Calculated properties

When Sn2InAg5 (Pmm2, no. 25) is calculated with PET-OMAD-S (machine-learned potential) (remark: without LO-TO splitting), the highest zone-center phonon is 150 cm⁻¹. We ran r²SCAN on AlIn7P7As (Pm, no. 6) and found that its theoretical smallest direct gap is 1.068 eV. We ran PBE+rVV10L on CdTi2Si (I4/mmm, no. 139) (remark: doubtful: it includes the strain energy of another functional's geometry) and found that its energy relative to the Pmmm order is 6.981 meV/atom. We ran SCAN on Ta2O5 (Cmmm, no. 65) (-1.6% biaxial strain in the (001) plane) and found that its hole mass (harmonic mean over directions) is 2.077 m_e. When PtMn3N (R-3m, no. 166) is calculated with SevenNet-0 (machine-learned potential), the volume is 12 Å³ per atom. Measurements on PtMn3N (Pm-3m) find a volume of 12.53 Å³/atom (diffraction). We ran GGA-PBE on SnCd2GeO6 (R3, no. 146) (at 12 GPa) and found that its change in volume is -6.524 %. When ZrO2 (P4_2/nmc, no. 137) is calculated with LDA, the static dielectric constant is 39. In the lab, ZrO2 (P42/nmc) shows a static permittivity of 26 (tetragonal, ceramic, 298 K, at 100 kHz). When a sheet of CrGeTe3 (-2.4% biaxial strain in its plane) is calculated with r²SCAN, the theoretical band gap is 0.1 eV. We ran r²SCAN on 2H-AgCoO2 (P63/mmc) and found that its volume is 11 Å³ per atom. We ran SevenNet-l3i5 (machine-learned potential) on WP (P-6m2, no. 187) (-1% uniaxial strain along [11-20]) and found that its volume is 14 Å³ per atom. In the lab, unstrained WP (Pnma) shows a volume of 14.39 Å³/atom (diffraction). When H2CdO2 (P-3m1, no. 164) is calculated with LDA, the lowest optical phonon at the zone centre (negative if imaginary) is 264.5 cm⁻¹. When Hf2Na2O5 (P4/mmm, no. 123) is calculated with revTPSS, the theoretical band gap is 2.0 eV. We ran GGA-PBE on Zr2NbCN2 (P3m1, no. 156) (at 6 GPa) and found that its volume is 12 Å³ per atom. We ran GGA-PBE on norsethite MgBaC2O6 (R-3c, no. 167) (at 12 GPa) and found that its theoretical band gap is 4.2 eV. When Hf4Se3S5 (Cm, no. 8) (Cm order with 50% unlike pairs) is calculated with PBE+D3(BJ), the energy relative to the Cm order with 58% unlike pairs is -0.291 meV/atom. We ran PW91 on Sn6YLu (P4/mmm, no. 123) and found that its density of states within about 0.2 eV of the Fermi level is 0.515 states/eV per atom. We ran EAM (force field) on Al2CuAg (R3m, no. 160) (remark: doubtful: it relaxed to a cell whose proportions differ from the given one's by over 8%) and found that its bulk modulus is 110 GPa. When Co2Ta (Fd-3m, no. 227) (+1% biaxial strain in the (111) plane) is calculated with GGA-PBEsol (remark: doubtful), the mean in-plane stress, positive in tension is 4.977 GPa. We ran r²SCAN on Ga2B3P5 (Imm2, no. 44) (-1.2% uniaxial strain along [001]) and found that its theoretical band gap is 0.7 eV. When AlCuTe2 (P3m1, no. 156) (at 6 GPa) is calculated with LDA, the volume is 25 Å³ per atom. When MoReS2Se2 (P3m1, no. 156) is calculated with LDA, the density of states within about 0.2 eV of the Fermi level is 0.478 states/eV per atom. When Zr2NbO6 (I4/mmm, no. 139) is calculated with GGA-PBEsol, the lattice constant a is 3.563 Å, the lattice constant c is 15.00 Å, the density is 6.476 g/cm³ and the mean distance to the nearest neighbour is 2.168 Å. When AgLiF2 (P4/mmm, no. 123) is calculated with SevenNet-0 (machine-learned potential), the lowest optical phonon at the zone centre (negative if imaginary) is -198.3 cm⁻¹. We ran LDA on a sheet of ZrTiSe4 (+0.5% biaxial strain in its plane) (remark: doubtful) and found that its density of states within about 0.2 eV of the Fermi level is 0.175 states/eV per atom. We ran rev-vdW-DF2 on PdPtTi2Si4 (Pm, no. 6) (+2% uniaxial strain along [010], other dimensions held) and found that its density of states within about 0.2 eV of the Fermi level is 0.428 states/eV per atom. We ran PBE+U on NiAgLiF4 (P4_122, no. 91) and found that its magnetic moment is 0.3 μB per atom. We ran GW (G₀W₀@LDA) on Mg2CaSb2 (P-3m1, no. 164) (+1% uniaxial strain along [11-20], other dimensions held) and found that its theoretical smallest direct gap is 1.861 eV. We ran r²SCAN on Fe6HfSi6 (P6/mmm, no. 191) (remark: not the ground state) and found that its density of states within about 0.4 eV of the Fermi level is 0.522 states/eV per atom, its spin polarisation near the Fermi level is -8.95 % and its largest spin moment on one atom is 2.142 μB. We ran GGA-PBEsol on Fe7Co6Ni (P2/m) (+1% biaxial strain in the (001) plane) and found that its magnetic moment is 2.2 μB per atom. We ran r²SCAN on LaCa3Si8 (P-4m2, no. 115) and found that its density is 3.197 g/cm³, its mean distance to the nearest neighbour is 2.556 Å, its lattice constant a is 4.319 Å, its lattice constant c is 13.47 Å and its mean distance from the Si site to its 3 nearest neighbours is 2.373 Å. We ran MACE-MPA-0 (machine-learned potential) on Heusler InAu2Tm and found that its longitudinal speed of sound in a polycrystal is 3.077 km/s, its transverse speed of sound in a polycrystal is 1.456 km/s and its elastic Debye temperature is 176.8 K. When WFe2B4 (Immm) is calculated with GGA-PBEsol, the density is 9.874 g/cm³, the mean distance to the nearest neighbour is 1.930 Å, the lattice constant a is 2.961 Å, the lattice constant b is 3.081 Å, the lattice constant c is 12.49 Å and the mean distance from the W site to its 12 nearest neighbours is 2.373 Å.